{"compound": "Ba2 In1 O8 Rh3", "space_group": "No. 160", "method": "PBEsol", "formation energy from the elements [eV atom⁻¹]": -1.5}
{"compound": "S2 Se4 Sn3", "space_group": "No. 156", "method": "LDA", "calculated energy band gap [eV]": 0.3}
{"compound": "As1 B3 N2", "space_group": "No. 119", "method": "GFN1-xTB (tight binding)", "calculated energy band gap [eV]": 3.2}
{"compound": "Se6 Ta1 Zr2", "space_group": "No. 164", "method": "r²SCAN+D3(BJ)", "calculated energy band gap [eV]": 0.0}
{"compound": "Ga2 Pt1 Rh1 Ti2", "space_group": "No. 187", "system": "(0001) plane strained biaxially by +0.8%", "method": "HSE06", "remark": "without LO-TO splitting", "maximum zone-center phonon frequency (no LO-TO splitting) [cm^-1]": 308}
{"compound": "Mg2 Nb2 S7", "space_group": "No. 12", "method": "MS1", "formation energy from the elements [eV atom⁻¹]": -1.0}
{"compound": "Mg4 S2 Se3 Zn1", "space_group": "No. 44", "method": "r²SCAN+D4", "calculated energy band gap [eV]": 3.2}
{"compound": "Al1 Ga3 Nb1 Zr1", "space_group": "No. 160", "method": "PET-MAD-S 1.6 (machine-learned potential)", "formation energy from the elements [eV atom⁻¹]": -0.4}
{"compound": "Fe1 La3 Sb1", "space_group": "No. 99", "method": "r2SCAN", "lowest zone-centre optic mode frequency (negative when imaginary) [cm^-1]": 51.81}
{"compound": "Hg3 S1 Se2", "space_group": "No. 157", "method": "PBEsol", "average volume per atom [Å³/atom]": 28}
{"compound": "SrMnGe", "space_group": "P4/nmm", "method": "PBEsol", "ρ_calc [g/cc]": 5.022}
{"compound": "cinnabar (HgS)", "space_group": "No. 154", "method": "r²SCAN+D3(BJ)", "remark": "without LO-TO splitting", "maximum zone-center phonon frequency (no LO-TO splitting) [cm^-1]": 341, "measured": "highest zone-centre phonon = 342 cm⁻¹ (Raman and infrared spectroscopy)"}
{"compound": "Cl4 Na1 O1 Ta1", "space_group": "No. 5", "system": "(100) plane strained biaxially by -0.8%", "method": "HSE06+D3(BJ)", "remark": "doubtful: the cell's symmetry or starting geometry may have kept it from a lower structure; without LO-TO splitting", "maximum zone-center phonon frequency (no LO-TO splitting) [cm^-1]": 473}
{"compound": "C6 Mo1 Ru1 Si4", "space_group": "No. 156", "method": "PET-OMat-S (machine-learned potential)", "lowest zone-centre optic mode frequency (negative when imaginary) [cm^-1]": 69.97}
{"compound": "Ba1 Bi1 O6 V1", "space_group": "No. 149", "method": "PBEsol", "remark": "doubtful", "mean clamped-ion dielectric constant": 5.952, "polarization-averaged long-wavelength refractive index": 2.440}
{"compound": "ottemannite (Sn2S3)", "space_group": "Pnma", "system": "+1% uniaxial strain along [010]", "method": "PBEsol0", "calculated energy band gap [eV]": 1.9, "measured": "unstrained Sn2S3 (Pnma): band gap = 1.1 eV (single crystal, 300 K, indirect, XPS and IPES)"}
{"compound": "Br5 Cd1 I1 Sn2", "space_group": "No. 8", "method": "rVV10", "calculated energy band gap [eV]": 1.9}
{"compound": "Co2 Ge2 Ni1", "space_group": "No. 160", "system": "at a pressure of 8 GPa", "method": "MACE-MPA-0 (machine-learned potential)", "remark": "without LO-TO splitting", "maximum zone-center phonon frequency (no LO-TO splitting) [cm^-1]": 277}
{"compound": "Co4 Cu1 Ni4 Ru1", "space_group": "No. 10", "method": "HSE06", "remark": "doubtful: the cell isn't fully relaxed", "N(E) within ~0.4 eV of EF [states/eV per atom]": 0.306, "spin polarisation in the vicinity of the Fermi level [%]": -25.97, "highest spin magnetic moment among all atomic sites [Bohr magnetons]": 2.190, "formation energy referenced to the R-3m phases of RuCo₂Ni₂ and CuCo₂Ni₂ [meV per atom]": 12.09}
{"compound": "Ca1 La1 Ru2 Sn2", "space_group": "No. 99", "method": "r²SCAN+rVV10+SOC", "average volume per atom [Å³/atom]": 24}
{"compound": "TaTiC", "space_group": "Cm", "method": "SCAN+rVV10", "N(E) within ~0.2 eV of EF [states/eV per atom]": 0.693}
{"compound": "Au2HgSiS2Se2", "space_group": "Fmm2", "method": "HSE06", "formation energy from the elements [eV atom⁻¹]": -0.2}
{"compound": "SrPbCl4", "space_group": "P4/mmm", "method": "PBEsol", "static dielectric constant κ": 17}
{"compound": "Ga1 Mg1 Sr1 Zn2", "space_group": "No. 107", "method": "HSE06", "calculated energy band gap [eV]": 0.0}